Computed values

At the r2SCAN meta-GGA level, Hf2TiVN2 (space group Pm) shows a bulk resistivity at room temperature of 45.7 μΩ·cm.

At the DFT (PBEsol) level, ordered Ta0.5Nb0.5 (space group Cmme) (on the lattice of TaW) shows a bulk resistivity at room temperature of 14.6 μΩ·cm. In the lab, unstrained Ta0.5Nb0.5 (alloy, Im-3m) shows a resistivity of 16.66 μΩ cm (300 K, drawn wire).

According to DFT (PBEsol), NbAu2Ag (space group P4/mmm) has a bulk resistivity at room temperature of 13.0 μΩ·cm.

According to r2SCAN meta-GGA, MgSc2Pd3 (space group P4/mmm) has a bulk resistivity at room temperature of 11.2 μΩ·cm.

According to DFT (PBEsol), MgHf2C (space group R-3m) has a bulk resistivity at room temperature of 25.4 μΩ·cm.

At the r2SCAN meta-GGA level, ordered ZrW0.5Mo0.5 (space group P4mm) shows a bulk resistivity at room temperature of 28.0 μΩ·cm.

According to r2SCAN meta-GGA, Ba2Zn2SiAl (space group P-6m2) (on the lattice of Ba2Zn2SiSn) has a bulk resistivity at room temperature of 66.4 μΩ·cm.

According to DFT (PBEsol), NbAu3 (space group P6_3/mmc) (on the lattice of NbPd3) has a bulk resistivity at room temperature of 96.2 μΩ·cm.

According to r2SCAN meta-GGA, CaYRu2Si2 (space group P4mm) has a bulk resistivity at room temperature of 43.3 μΩ·cm.

According to DFT (PBEsol), Zr2Si3 (space group Fdd2) has a bulk resistivity at room temperature of 73.6 μΩ·cm.

According to r2SCAN meta-GGA, Pt2Cu (space group P6_3/mmc) has a bulk resistivity at room temperature of 6.8 μΩ·cm.

At the DFT (PBEsol) level, δ′-niobium nitride shows a bulk resistivity at room temperature of 14.6 μΩ·cm. Measurements on NbN (phase not stated) find a resistivity of 78 μΩ cm.

At the DFT (PBEsol) level, Ti4C2SiSn (space group P-6m2) shows a bulk resistivity at room temperature of 18.2 μΩ·cm.

At the r2SCAN meta-GGA level, Sc3AgAl3Ge2 (space group P-62m) shows a bulk resistivity at room temperature of 54.9 μΩ·cm.

At the r2SCAN meta-GGA level, LaPdGaN (space group P4/nmm) shows a bulk resistivity at room temperature of 29.0 μΩ·cm.

At the DFT (PBEsol) level, CuNbGe (space group I4/mmm) shows a bulk resistivity at room temperature of 23.2 μΩ·cm.

At the DFT (PBEsol) level, Zr4In2BN (space group P-3m1) shows a bulk resistivity at room temperature of 32.7 μΩ·cm.

According to r2SCAN meta-GGA, RhCu (space group Amm2) has a bulk resistivity at room temperature of 34.2 μΩ·cm.

According to r2SCAN meta-GGA, SrAu2In (space group R-3m) has a bulk resistivity at room temperature of 16.8 μΩ·cm.

According to r2SCAN meta-GGA, AuPd (space group P-6m2) has a bulk resistivity at room temperature of 5.6 μΩ·cm. As measured, AuPd (alloy, Fm-3m) has a resistivity of 23.53 μΩ cm (293 K, recommended value from a critical evaluation of measurements).

At the r2SCAN meta-GGA level, CaAg2La (space group Fm-3m) shows a bulk resistivity at room temperature of 26.0 μΩ·cm.

According to DFT (PBEsol), TaRuAl (space group Cmcm) has a bulk resistivity at room temperature of 41.1 μΩ·cm.

According to r2SCAN meta-GGA, V2Mo (space group P-3m1) has a bulk resistivity at room temperature of 17.6 μΩ·cm.

According to r2SCAN meta-GGA, Ti3MoRh2 (space group P4/mmm) (on the lattice of Ti3MoCu2) has a bulk resistivity at room temperature of 23.0 μΩ·cm.

According to DFT (PBEsol), NbSn (space group P2_13) has a bulk resistivity at room temperature of 36.1 μΩ·cm.

At the r2SCAN meta-GGA level, TaNb3Mo3Al (space group R3) shows a bulk resistivity at room temperature of 55.2 μΩ·cm.

At the DFT (PBEsol) level, palladium (space group R-3m) shows a bulk resistivity at room temperature of 15.0 μΩ·cm. As measured, Pd (fcc, Fm-3m) has a resistivity of 10.2 μΩ cm (298 K).

According to r2SCAN meta-GGA, CuZrP2 (space group P4/nmm) has a bulk resistivity at room temperature of 28.6 μΩ·cm.

At the r2SCAN meta-GGA level, SrPt3Al2 (space group P6/mmm) (on the lattice of LaPt3Al2) shows a bulk resistivity at room temperature of 10.4 μΩ·cm.

At the DFT (PBEsol) level, HfZn2Sb (space group I-4m2) shows a bulk resistivity at room temperature of 21.1 μΩ·cm.

At the r2SCAN meta-GGA level, Hf4ZnSnN2 (space group P-6m2) shows a bulk resistivity at room temperature of 30.5 μΩ·cm.

At the r2SCAN meta-GGA level, Ti4WIn3 (space group P4/mmm) shows a bulk resistivity at room temperature of 85.8 μΩ·cm.